Computed values

crystal, space group, functional, result, experimental value
AuAgSb₂Te₂, Cc, HSE06, computed min. direct gap 0.80 eV, -
CdK₂GeSe₄, I-42m, r2SCANh, computed min. direct gap 2.91 eV; computed band gap with SOC 2.67 eV; calculated density 4.33 g/cm³; energy above the convex hull of competing phases -8 meV atom⁻¹, -
InS, Pnnm, HSE06, computed min. direct gap 2.65 eV; calculated density 4.77 g/cm³; energy above the convex hull of competing phases 18 meV atom⁻¹, "smallest direct gap = 2.58 eV (orthorhombic, single crystal, 10 K, optical absorption), density = 5.18 g/cm³"
Hf₄Rb₄Ge₃O₁₆, P1, r2SCANh, computed min. direct gap 4.68 eV; calculated density 4.52 g/cm³; energy above the convex hull of competing phases 31 meV atom⁻¹, -
ZrRu₂Si, Fm-3m, HSE06, computed min. direct gap 1.01 eV, -
Hf₂Ga₃Lu₄CsO₁₅, P3, r2SCANh, computed min. direct gap 4.73 eV; calculated density 7.18 g/cm³; energy above the convex hull of competing phases 80 meV atom⁻¹, -
CdHgAsBr, Pmma, HSE06, computed min. direct gap 2.03 eV, -
Zn₆Ge₅SiAs₁₂, I-4, HSE06, computed min. direct gap 0.96 eV, -
CuAgBaSiTe₄, I-4, HSE06+D3, computed min. direct gap 0.82 eV; calculated density 6.10 g/cm³; energy above the convex hull of competing phases 40 meV atom⁻¹, -
Zn₂GeSiAs₄, I-4, HSE06, computed min. direct gap 1.47 eV; computed band gap with SOC 1.34 eV; calculated density 4.97 g/cm³; energy above the convex hull of competing phases 0 meV atom⁻¹, -
α-PbO2-type MgF₂, -, HSE06, computed min. direct gap 9.58 eV; calculated density 3.19 g/cm³; energy above the convex hull of competing phases 9 meV atom⁻¹, "MgF2 (P42/mnm): band gap = 12.4 eV (reflectance), density = 3.18 g/cm³ (Irtran-1)"
Ba₂Te₇O₁₆, C2, PBE0, computed min. direct gap 4.87 eV; computed band gap with SOC 4.63 eV; calculated density 5.35 g/cm³; energy above the convex hull of competing phases 71 meV atom⁻¹, -
LaInO3, P63cm, HSE06, computed min. direct gap 3.81 eV; calculated density 6.43 g/cm³, -
Nb₆MgO₁₆, P1, HSE06, computed min. direct gap 3.79 eV, -
Sr2V3O9, Cc, r2SCAN+U, computed min. direct gap 1.59 eV, -
AlNaKRbH₂F₄, P4₂/mmc, HSE06, computed min. direct gap 7.28 eV; computed band gap with SOC 7.20 eV, -
BaGa4O7, C2/c, HSE06, computed min. direct gap 4.25 eV, -
Ru₄MoNb₃Li₃Ge₄, R3m, HSE06, computed min. direct gap 1.52 eV; calculated density 8.39 g/cm³; energy above the convex hull of competing phases -8 meV atom⁻¹, -
CaRe2O8, P-3, HSE06, computed min. direct gap 5.76 eV, -
Cu₈Li₂B₁₉C₂₂N₁₉I₁₀, P1, HSE06, computed min. direct gap 0.58 eV; computed band gap with SOC 0.59 eV, -
CaThF6, P321, r2SCAN+U, computed min. direct gap 5.64 eV, -
BeAl2O4, R-3, HSE06, computed min. direct gap 6.68 eV, BeAl2O4 (Pnma): band gap = 9.0 eV (approximate value)
lenaite (FeAgS₂), -, HSE06, computed min. direct gap 2.12 eV, -
V₂Cs₅Se₆, P1, HSE06, computed min. direct gap 1.29 eV; computed band gap with SOC 1.24 eV, -